Formula; Symmetry; Case; expt.; Method; Result
V5CP3; P63/mcm, #193; -; -; PBE; magnetic moment 0.00 μ_B/atom
TlSbSe2; P-1, #2; -; -; r2SCAN; compression modulus 21 GPa
strontium chromium chloride (Sr2CrCl6); P-1, #2; -; -; r²SCAN+rVV10; formation energy per atom -2.38 eV atom⁻¹
Cs2Ra2Pt3 intermetallic; I213, #199; -; -; r2SCAN; formation energy per atom -0.35 eV atom⁻¹
samarium titanium oxide (Sm2Ti2O7); Fd-3m, #227; -; -; r2SCAN; formation energy per atom -3.60 eV atom⁻¹
CdXe2Br2; P-3m1; -; -; rev-vdW-DF2; computed minimum direct band gap 3.15 eV
RbScF4; Cmcm; -; -; r²SCAN+rVV10; volume per atom 16.9 A^3/atom
potassium lanthanum bismuth selenide (K2LaBiSe4); P2/m, #10; -; -; HSE06+D3; magnetic moment 0.00 μ_B/atom
manganese vanadium oxide (MnVO4); I41md, #109; -; -; r²SCAN+rVV10; "site magnetic moment (max.) 2.61 μB; net magnetization 0.82 T; magnitude of the spin polarisation P at the Fermi energy 100 %; energetic preference for ferromagnetism over the lowest-lying alternative ordering 14 meV per magnetic atom"
pyrochlore Lu2V2O7; Fd-3m, #227; transition: Curie; Curie-Weiss temperature = 97.4 K (from the high-temperature magnetic susceptibility, on a powder); r²SCAN+U fit to orders; "mean-field Curie temperature from energy mapping 86 K; Curie–Weiss temperature Θ_CW from exchange parameters fitted to magnetic orderings 86 K; magnon bandwidth from energy mapping 59 meV; magnon stiffness by total-energy mapping analysis 103 meV Å²"
cobalt tantalum tungsten oxide (Co2TaWO8); P2, #3; -; -; derived from a Pourbaix diagram (r²SCAN+U, with tabulated energies of ions and oxides); maximum Pourbaix decomposition energy per Co atom at pH 0 from 1.23 to 1.8 V 0.95 eV
iron chromium sulfide (FeCr3S6); R3, #146; -; -; r2SCAN; computed bandgap energy 0.62 eV